Computed values

Q: What does MACE-MPA-0 (machine-learned potential) give for cubic LiTi$_2$Se$_4$ (#227) (remark: without LO-TO splitting)?
A: The highest optical phonon frequency at Γ is 346 cm⁻¹.

Q: What does DFT (r2SCAN) give for monoclinic Ga$_2$Al$_2$P$_3$Sb (#6) (remark: without LO-TO splitting)?
A: The highest optical phonon frequency at Γ is 438 cm⁻¹.

Task: estimate the SevenNet-l3i5 (machine-learned potential) result for Fe2CoPd (P4/mmm) (remark: doubtful: it relaxed to a cell whose proportions differ from the given one's by over 8%; without LO-TO splitting).
Answer: highest optical phonon frequency at Γ 217 cm⁻¹

Task: estimate the MACE-MPA-0 (machine-learned potential) result for orthorhombic Bi$_2$AlFeO$_6$ (#38) (remark: without LO-TO splitting).
Answer: highest optical phonon frequency at Γ 643 cm⁻¹

Q: What does GFN1-xTB (tight binding) give for cubic ordered Sn$_{0.125}$Si$_{0.875}$ (#215) (ε_[110] = +1.5%, uniaxial) (remark: without LO-TO splitting)?
A: The highest optical phonon frequency at Γ is 438 cm⁻¹.

Q: What does PET-OMat-S (machine-learned potential) give for orthorhombic HfZr$_3$C$_2$N$_2$ (#25) (remark: without LO-TO splitting)?
A: The highest optical phonon frequency at Γ is 582 cm⁻¹.

Q: What does DFT-PBE give for an isolated sheet of nickel dichloride (remark: without LO-TO splitting)?
A: The highest optical phonon frequency at Γ is 269 cm⁻¹.

Q: What does DFT-PBEsol give for trigonal Hg$_2$PCl (#156) (at the lattice parameters of Cd$_2$PCl) (remark: without LO-TO splitting)?
A: The highest optical phonon frequency at Γ is 298 cm⁻¹.

Task: estimate the MACE-MPA-0 (machine-learned potential) result for trigonal ordered In$_{0.5}$Al$_{0.5}$N (#156) (+1.5% axial strain along [0001] at fixed cross-section) (remark: without LO-TO splitting).
Answer: highest optical phonon frequency at Γ 684 cm⁻¹

Q: What does DFT (r2SCAN) give for trigonal CdHgZn$_2$S$_4$ (#156) (biaxially strained by +2% in the (10$\bar{1}$0) plane) (remark: without LO-TO splitting)?
A: The highest optical phonon frequency at Γ is 325 cm⁻¹.

Task: estimate the rigid-ion Morse (force field) result for monoclinic calcium zirconium trioxide (#8) (remark: without LO-TO splitting).
Answer: highest optical phonon frequency at Γ 826 cm⁻¹

Task: estimate the DFT-PBEsol result for rhombohedral InAlO$_3$ (#161) (biaxially strained by +1.5% in the (0001) plane) (remark: without LO-TO splitting).
Answer: highest optical phonon frequency at Γ 655 cm⁻¹

Task: estimate the DFT (r2SCAN) result for trigonal BaSi2 (P-3m1) (+4.5% shear strain between [11-20] and [0001]) (remark: without LO-TO splitting).
Answer: highest optical phonon frequency at Γ 411 cm⁻¹
Experiment gives BaSi2 (orthorhombic, Pnma) a highest zone-centre phonon of 486 cm⁻¹ (film, Raman microscopy).

Q: What does DFT (r2SCAN) give for sphalerite zinc telluride (remark: without LO-TO splitting)?
A: The highest optical phonon frequency at Γ is 176 cm⁻¹.
In the lab, it shows a highest zone-centre phonon of 177 cm⁻¹ (zinc blende, single crystal, 300 K, off-resonance Raman).

Q: What does DFT-PBEsol give for wurtzite GaN (P63mc) (+1.2% uniaxial strain along [1-100]) (remark: without LO-TO splitting)?
A: The highest optical phonon frequency at Γ is 674 cm⁻¹.
As measured, unstrained GaN (P63mc) has a highest zone-centre phonon of 692 cm⁻¹ (300 K, inelastic x-ray scattering).

Q: What does RPBE give for 2H-SiC (P63mc) (remark: without LO-TO splitting)?
A: The highest optical phonon frequency at Γ is 803 cm⁻¹.
When SiC (3-layer polytype, F-43m) is measured, the highest zone-centre phonon is 795 cm⁻¹ (Raman).